Task: estimate the GGA-PBEsol result for LuOs2Al2B (P4/mmm).
Answer: cell length a 4.167 Å

Task: estimate the r²SCAN result for LaScIn<sub>2</sub>O<sub>6</sub> (R-3) (uniaxial strain ε = +1.6% along [11-20]).
Answer: cell length a 5.529 Å, lattice parameter c 17.09 Å, ρ<sub>calc</sub> 5.551 g/cc, mean nearest-neighbor separation 2.153 Å, d<sub>min</sub>(In–first shell) 2.114 Å and d<sub>max</sub> from In to its first coordination shell 2.327 Å

Q: What does GGA-PBEsol give for BaNi<sub>2</sub>P<sub>2</sub> (I4/mmm) (+2.4% biaxial strain parallel to (001))?
A: The cell length a is 3.952 Å, the lattice parameter c is 11.53 Å, the ρ<sub>calc</sub> is 5.842 g/cc, the mean nearest-neighbor separation is 2.457 Å, the d<sub>min</sub>(Ni–first shell) is 2.235 Å and the d<sub>max</sub> from Ni to its first coordination shell is 2.235 Å.
Experiment gives unstrained BaNi2P2 (I4/mmm) a = 3.947, c = 11.82 Å.

Q: What does r²SCAN give for Ta<sub>5</sub>Co (P4/mmm)?
A: The cell length a is 3.211 Å, the lattice parameter c is 9.716 Å, the ρ<sub>calc</sub> is 15.98 g/cc, the mean nearest-neighbor separation is 2.768 Å and the average distance d<sub>avg</sub> from Co to the 8 nearest atoms is 2.705 Å.

Q: What does r²SCAN give for Ca<sub>4</sub>Cd<sub>4</sub>SiGe<sub>3</sub> (I4mm)?
A: The cell length a is 6.214 Å, the lattice parameter c is 14.66 Å, the ρ<sub>calc</sub> is 5.022 g/cc and the mean nearest-neighbor separation is 2.904 Å.

Task: estimate the r²SCAN+rVV10 result for ZrW2S5Se (Cm) (+1.5% biaxial strain in the (001) plane).
Answer: cell length a 13.72 Å, b lattice parameter 3.388 Å, lattice parameter c 8.564 Å, ρ<sub>calc</sub> 6.218 g/cc, mean nearest-neighbor separation 2.460 Å and d<sub>min</sub>(W–first shell) 2.382 Å

Task: estimate the r²SCAN result for ScTiP (P4/nmm).
Answer: cell length a 3.757 Å, lattice parameter c 7.067 Å, ρ<sub>calc</sub> 4.122 g/cc, mean nearest-neighbor separation 2.655 Å and average distance d<sub>avg</sub> from Sc to the 5 nearest atoms 2.745 Å

Task: estimate the r²SCAN result for CaSn<sub>2</sub> (P2<sub>1</sub>/m).
Answer: cell length a 4.667 Å, b lattice parameter 4.394 Å, lattice parameter c 8.440 Å, ρ<sub>calc</sub> 5.534 g/cc, mean nearest-neighbor separation 3.156 Å and average distance d<sub>avg</sub> from Sn to the 12 nearest atoms 3.444 Å

Task: estimate the r²SCAN result for Al<sub>2</sub>SbAs (P4/mmm) (uniaxial strain ε = -1.2% along [110]).
Answer: cell length a 3.896 Å, lattice parameter c 5.503 Å, ρ<sub>calc</sub> 4.982 g/cc, mean nearest-neighbor separation 2.734 Å, d<sub>min</sub>(Al–first shell) 2.734 Å and d<sub>max</sub> from Al to its first coordination shell 2.776 Å

Task: estimate the r²SCAN+D3(BJ) result for NS<sub>2</sub>O (P-1) (6 GPa).
Answer: cell length a 3.645 Å, b lattice parameter 7.341 Å, lattice parameter c 9.706 Å, ρ<sub>calc</sub> 2.695 g/cc, mean nearest-neighbor separation 1.531 Å and d<sub>min</sub>(O–first shell) 1.468 Å

Q: What does HSE give for SrGa<sub>4</sub>O<sub>7</sub> (C2/c) (uniaxial strain ε = -0.8% along [001])?
A: The cell length a is 13.52 Å, the b lattice parameter is 9.256 Å, the lattice parameter c is 5.673 Å, the ρ<sub>calc</sub> is 4.645 g/cc, the mean nearest-neighbor separation is 1.878 Å and the d<sub>min</sub>(O–first shell) is 1.799 Å.
When SrGa4O7 (C2/c) is measured, a = 13.462, b = 9.22, c = 5.708 Å (powder XRD, on the paper's own axes).

Task: estimate the r²SCAN result for B11 TiAg (P4/nmm) (uniaxial strain ε = +0.8% along [110]).
Answer: cell length a 2.904 Å, lattice parameter c 8.137 Å, ρ<sub>calc</sub> 7.536 g/cc, mean nearest-neighbor separation 2.842 Å, d<sub>min</sub>(Ti–first shell) 2.779 Å and d<sub>max</sub> from Ti to its first coordination shell 2.939 Å
Measurements on unstrained TiAg (tP4, P4/nmm) find a = 4.11 Å.

Task: estimate the r²SCAN result for BeCd<sub>3</sub>Te<sub>4</sub> (Cm).
Answer: cell length a 14.86 Å, b lattice parameter 4.448 Å, lattice parameter c 7.785 Å, ρ<sub>calc</sub> 5.605 g/cc, mean nearest-neighbor separation 2.646 Å and β (conventional cell) 99.38 degrees

Q: What does r²SCAN give for Ba<sub>2</sub>NF (R-3m)?
A: The cell length a is 3.994 Å, the lattice parameter c is 19.92 Å, the ρ<sub>calc</sub> is 5.569 g/cc, the mean nearest-neighbor separation is 2.799 Å, the d<sub>min</sub>(F–first shell) is 2.935 Å and the d<sub>max</sub> from F to its first coordination shell is 2.935 Å.

Q: What does HSE give for Cd2HgZnTe4 (Cm)?
A: The cell length a is 15.14 Å, the b lattice parameter is 4.562 Å, the lattice parameter c is 7.918 Å, the ρ<sub>calc</sub> is 6.173 g/cc, the mean nearest-neighbor separation is 2.753 Å and the β (conventional cell) is 99.90 degrees.

Q: What does r²SCAN give for Zr<sub>2</sub>N<sub>2</sub>O (I4/mmm)?
A: The cell length a is 4.013 Å, the lattice parameter c is 11.05 Å, the ρ<sub>calc</sub> is 4.226 g/cc, the mean nearest-neighbor separation is 2.042 Å and the average distance d<sub>avg</sub> from Zr to the 5 nearest atoms is 2.121 Å.

Q: What does r²SCAN give for NiAs-type TiS (uniaxial strain ε = -3.6% along [1-100])?
A: The cell length a is 3.191 Å, the lattice parameter c is 6.459 Å, the ρ<sub>calc</sub> is 4.550 g/cc, the mean nearest-neighbor separation is 2.452 Å, the d<sub>min</sub>(S–first shell) is 2.452 Å and the d<sub>max</sub> from S to its first coordination shell is 2.476 Å.
In the lab, unstrained TiS (P63/mmc) shows a = 3.299, c = 6.38 Å (diffraction). In the lab, unstrained TiS (hexagonal, P63/mmc) shows a density of 4.46 g/cm³ (theoretical density).

Task: estimate the HSE result for Be<sub>2</sub>Zn<sub>3</sub>Se<sub>4</sub>Te (R3m) (-3% biaxial strain parallel to (11-20)).
Answer: cell length a 3.880 Å, lattice parameter c 47.01 Å, ρ<sub>calc</sub> 5.213 g/cc, mean nearest-neighbor separation 2.334 Å, d<sub>min</sub>(Be–first shell) 2.178 Å and d<sub>max</sub> from Be to its first coordination shell 2.417 Å

Task: estimate the r²SCAN result for AlB<sub>2</sub>P<sub>3</sub> (P3m1) (4 GPa).
Answer: cell length a 3.371 Å, lattice parameter c 8.546 Å, ρ<sub>calc</sub> 2.794 g/cc, mean nearest-neighbor separation 2.013 Å, d<sub>min</sub>(P–first shell) 1.952 Å and d<sub>max</sub> from P to its first coordination shell 2.042 Å

Q: What does r²SCAN give for InAlP<sub>2</sub> (P3m1) (uniaxial strain ε = -1.5% along [0001])?
A: The cell length a is 4.020 Å, the lattice parameter c is 6.510 Å, the ρ<sub>calc</sub> is 3.713 g/cc, the mean nearest-neighbor separation is 2.405 Å, the d<sub>min</sub>(P–first shell) is 2.348 Å and the d<sub>max</sub> from P to its first coordination shell is 2.540 Å.

Q: What does r²SCAN give for gamma-MoC (P-6m2) (-2% biaxial strain in the (0001) plane)?
A: The cell length a is 2.853 Å, the lattice parameter c is 2.840 Å, the ρ<sub>calc</sub> is 8.955 g/cc, the mean nearest-neighbor separation is 2.175 Å, the d<sub>min</sub>(C–first shell) is 2.175 Å and the d<sub>max</sub> from C to its first coordination shell is 2.175 Å.
Experiment gives unstrained MoC (γ, P-6m2) a = 2.898, c = 2.809 Å (x-ray diffraction). Experiment gives unstrained MoC (γ, hexagonal, P-6m2) a density of 8.65 g/cm³.

Task: estimate the r²SCAN result for rutile SnO<sub>2</sub> (+2.4% biaxial strain parallel to (110)).
Answer: cell length a 4.803 Å, lattice parameter c 3.285 Å, ρ<sub>calc</sub> 6.609 g/cc, mean nearest-neighbor separation 2.080 Å, d<sub>min</sub>(O–first shell) 2.054 Å and d<sub>max</sub> from O to its first coordination shell 2.117 Å
In experiments on unstrained SnO2 (cassiterite, P42/mnm), the density is 7 g/cm³ (synthetic). In experiments on unstrained SnO2 (rutile type, P42/mnm), a = 4.75, c = 3.19 Å.

Q: What does r²SCAN give for MgAg<sub>2</sub>SiS<sub>4</sub> (I-42m) (4 GPa)?
A: The cell length a is 5.365 Å, the lattice parameter c is 11.41 Å, the ρ<sub>calc</sub> is 4.008 g/cc, the mean nearest-neighbor separation is 2.250 Å, the d<sub>min</sub>(S–first shell) is 2.117 Å and the d<sub>max</sub> from S to its first coordination shell is 2.117 Å.

Task: estimate the r²SCAN result for Ti<sub>4</sub>Ru (I4/m).
Answer: cell length a 7.205 Å, lattice parameter c 3.086 Å, ρ<sub>calc</sub> 6.064 g/cc and mean nearest-neighbor separation 2.628 Å

Q: What does GGA-PBEsol give for YbCo2 (Fd-3m) (remark: doubtful)?
A: The cell length a is 7.004 Å, the mean nearest-neighbor separation is 2.619 Å, the d<sub>min</sub>(Yb–first shell) is 2.904 Å and the d<sub>max</sub> from Yb to its first coordination shell is 3.033 Å.
Experiment gives it a = 7.115 Å (powder X-ray diffraction).

Task: estimate the r²SCAN result for Hf<sub>4</sub>TeS (Amm2).
Answer: cell length a 12.34 Å, b lattice parameter 3.461 Å, lattice parameter c 6.000 Å, ρ<sub>calc</sub> 11.32 g/cc, mean nearest-neighbor separation 2.786 Å and average distance d<sub>avg</sub> from Te to the 6 nearest atoms 2.915 Å

Q: What does r²SCAN+D3(BJ) give for TiO<sub>2</sub> (P-3m1)?
A: The cell length a is 2.967 Å, the lattice parameter c is 4.529 Å, the ρ<sub>calc</sub> is 3.841 g/cc, the mean nearest-neighbor separation is 1.961 Å and the average distance d<sub>avg</sub> from O to the 3 nearest atoms is 1.961 Å.
When TiO2 (rutile, P42/mnm) is measured, the density is 4.26 g/cm³ (specific gravity).

Task: estimate the r²SCAN result for ZnPt<sub>2</sub>In (Pmm2) (+0.5% biaxial strain parallel to (010)).
Answer: cell length a 2.916 Å, b lattice parameter 4.603 Å, lattice parameter c 4.804 Å, ρ<sub>calc</sub> 14.69 g/cc, mean nearest-neighbor separation 2.735 Å and d<sub>min</sub>(In–first shell) 2.768 Å

Task: estimate the HSE result for CdHgZn<sub>2</sub>Te<sub>4</sub> (Cm).
Answer: cell length a 14.87 Å, b lattice parameter 4.482 Å, lattice parameter c 7.798 Å, ρ<sub>calc</sub> 6.186 g/cc, mean nearest-neighbor separation 2.706 Å and β (conventional cell) 99.79 degrees

Task: estimate the r²SCAN result for CsKRb<sub>2</sub>Li<sub>4</sub>Te<sub>4</sub> (I4mm) (-0.75% biaxial strain parallel to (001)).
Answer: cell length a 6.957 Å, lattice parameter c 16.16 Å, ρ<sub>calc</sub> 3.741 g/cc, mean nearest-neighbor separation 3.131 Å, d<sub>min</sub>(Cs–first shell) 3.746 Å and d<sub>max</sub> from Cs to its first coordination shell 3.790 Å

Q: What does HSE give for H4NF (P63mc) (at 12 GPa)?
A: The cell length a is 4.368 Å, the lattice parameter c is 5.264 Å, the ρ<sub>calc</sub> is 1.414 g/cc, the mean nearest-neighbor separation is 1.112 Å, the d<sub>min</sub>(N–first shell) is 1.025 Å and the d<sub>max</sub> from N to its first coordination shell is 1.029 Å.
In experiments on H4NF (solid, P63mc) at ambient pressure, the density is 1.009 g/cm³ (298 K). In experiments on H4NF (wurtzite, P63mc) at ambient pressure, a = 4.439, c = 7.165 Å (298 K).

Q: What does r²SCAN give for Y<sub>2</sub>CrN (C2/m)?
A: The cell length a is 5.981 Å, the b lattice parameter is 3.453 Å, the lattice parameter c is 8.182 Å, the ρ<sub>calc</sub> is 4.941 g/cc, the mean nearest-neighbor separation is 2.632 Å and the average distance d<sub>avg</sub> from Cr to the 12 nearest atoms is 3.366 Å.